Simulation summary

monoclinic AsGaIn4N4 in No. 8 was studied in TASK, where its density of states within about 0.4 eV of the Fermi energy equals 0.060 states/eV per atom.
tetragonal GdInRh2 in No. 139 was studied in r²SCAN, where its density of states within about 0.4 eV of the Fermi energy equals 0.433 states/eV per atom, its spin polarization ratio near the Fermi energy equals 2.74 % and its max. atomic spin moment ms equals 7.087 μ_B.
Within GGA-PBEsol, tetragonal Bi2NbTi3V2 in No. 107 is found to have a density of states within about 0.4 eV of the Fermi energy of 0.877 states/eV per atom, a G_Hill of 47.21 GPa, a VRH Young's modulus of 126.7 GPa, a highest Γ-point phonon frequency of the simulation cell of 255.6 cm-1, a mixing energy relative to Ti2VBi and Nb2VBi in the P4/mmm structure of -5.274 meV atom⁻¹ and a νH of 0.341.
Within rVV10, Ti2Zr3S4Se6 in P3m1 is found to have a density of states within about 0.4 eV of the Fermi energy of 0.302 states/eV per atom.
monoclinic Ag3Al4Zn5 in No. 8 was studied in PBEsol+D3(BJ), where its density of states within about 0.4 eV of the Fermi energy equals 0.257 states/eV per atom.
cubic Ga4Mn in No. 229 was studied in rMS-RPBEl, where its density of states within about 0.4 eV of the Fermi energy equals 0.266 states/eV per atom and its max. atomic spin moment ms equals 1.571 μ_B. When it is measured, the ordered moment is 0.8 μB (cubic PtHg4 type, for Mn, 1.5 K, neutron powder diffraction).
Within GGA-PBEsol, tetragonal Al4CuRu in No. 124 is found to have a density of states within about 0.4 eV of the Fermi energy of 0.545 states/eV per atom.
tetragonal CoPt4 in No. 139 was studied in LDA, where its density of states within about 0.4 eV of the Fermi energy equals 1.380 states/eV per atom, its spin polarization ratio near the Fermi energy equals -14.50 % and its max. atomic spin moment ms equals 1.864 μ_B.